Simulation summary

CsLa2CuSe4 (space group Cmcm) was studied in r2SCAN, where its magnetic moment equals 0.0 μB/atom.
FeTaO4 (space group P2/c) was studied in PBE, where its largest atomic moment equals 3.71 μB, its magnetisation equals 0.00 T and its lead of parallel spins over the best other order equals -85 meV per magnetic atom. As measured, FeTaO4 (P42/mnm) has an ordered moment of 2.96 μB (for Fe, 77 K).
Within PBE, YB2C2 (space group I4/mcm) is found to have a density of 4.35 g/cm³, an energy above competing phases of 12 meV/atom, a cohesive energy of 6.92 eV/atom and a states at Fermi level of 0.16 per eV per atom.
ScW3OsB5 (space group #63) was studied in r2SCAN, where its bulk modulus equals 311 GPa.
Within HSE06, YScS3 (space group Pnma) is found to have a magnetic moment of 0.0 μB/atom.
Within r²SCAN+rVV10, AcBiFe2O6 (space group #146) is found to have a density of 8.61 g/cm³, an energy above competing phases of 2 meV/atom and a cohesive energy of 5.53 eV/atom.
Within r²SCAN+U+rVV10, RaMnO(BO3) (space group Pnma) (remark: the magnetic order is undecided) is found to have a magnetic moment of 0.6 μB/atom.
ErPdB4 (space group #51) was studied in r2SCAN, where its volume equals 11 Å³/atom.
Within r2SCAN, CaIn2P2 (space group #194) is found to have a formation energy of -0.8 eV/atom.
CaMg (space group #221) was studied in linear response in PBEsol, where its electron-phonon coupling λ equals 0.26.
Within r²SCAN+U, V7O8 (space group P-1) is found to have a volume of 10 Å³/atom.
Within r²SCAN+rVV10, Mn5Fe2Se8 (space group #119) (remark: the magnetic order is undecided) is found to have a magnetic moment of 1.0 μB/atom.
Within r²SCAN+rVV10, Ba3Gd2Th5As10 (space group #164) is found to have a density of 7.51 g/cm³, an energy above competing phases of 7 meV/atom, a cohesive energy of 5.51 eV/atom and a states at Fermi level of 0.23 per eV per atom.
TiIrSn (space group #216) (no spin) was studied in r2SCAN, where its bulk modulus equals 160 GPa.
Ta8V2W2O7 (space group Cmmm) was studied in PBE, where its magnetic moment equals 0.0 μB/atom.
Within r²SCAN+U+rVV10, ordered K0.5Na0.5MnO2 (space group #6) is found to have a magnetic moment of 0.0 μB/atom.
Bi4Se3S3 (space group Pmc21) was studied in r²SCAN+D4, where its calculated band gap equals 1.4 eV.
VO (space group Pmmn) was studied in r²SCAN+U+rVV10, where its formation energy equals -2.1 eV/atom. In the lab, VO (face-centred cubic, Fm-3m) shows a formation enthalpy of -431.8 kJ/mol (298 K).
MnW2O6 (space group P42/mnm) was studied in r²SCAN+U, where its largest atomic moment equals 3.91 μB, its magnetisation equals 0.00 T and its lead of parallel spins over the best other order equals -3 meV per magnetic atom.
Within PBE, WFe2Be (space group #225) is found to have a volume of 11 Å³/atom.
pyroxene CaNiGe2O6 was studied in r²SCAN+U, where its volume equals 12 Å³/atom.
Within r2SCAN, PaPt3 (space group P63/mmc) is found to have a bulk modulus of 219 GPa.
Within r2SCAN, ordered Mn2CoGa0.5Al0.5 (space group #1) is found to have a density of 6.82 g/cm³, a cohesive energy of 3.78 eV/atom and a states at Fermi level of 0.50 per eV per atom.
YCoRuSi2 (space group #119) was studied in r2SCAN, where its formation energy equals -0.9 eV/atom.
magnesium thioaluminate (MgAl2S4) (space group #82) was studied in HSE06, where its magnetic moment equals 0.0 μB/atom.
Within r²SCAN+rVV10, CsCrBrCl2 (space group #9) is found to have a largest altermagnetic splitting of 0.18 eV, a mean altermagnetic splitting of 0.045 eV and a lead of the best altermagnetic order over the best other of 22.9 meV per magnetic atom.
Mg(NO3)2·2H2O (space group #14) was studied in r²SCAN+rVV10, where its density equals 2.20 g/cm³, its energy above competing phases equals -11 meV/atom and its cohesive energy equals 3.95 eV/atom. As measured, it has a density of 2.0256 g/cm³ (298 K).
NSF (space group #1) was studied in r²SCAN+D4, where its formation energy equals -0.5 eV/atom.
Nd3Fe4O12 (space group #6) was studied in r²SCAN+U, where its density equals 6.31 g/cm³, its energy above competing phases equals 84 meV/atom and its states at Fermi level equals 0.07 per eV per atom.
RbFeF4 (space group P4/mmm) was studied in r²SCAN+U, where its volume equals 16 Å³/atom. Experiment gives RbFeF4 (Pbcm) a volume of 15.30 Å³/atom (diffraction).
Within r2SCAN, Eu2Pd5AuH (space group #47) is found to have a largest atomic moment of 6.58 μB, a magnetisation of 1.05 T, a size of the spin polarisation at Fermi level of 86 % and a lead of parallel spins over the best other order of 7 meV per magnetic atom.
CaTiN2 (space group #129) was studied in r2SCAN, where its calculated band gap equals 1.2 eV.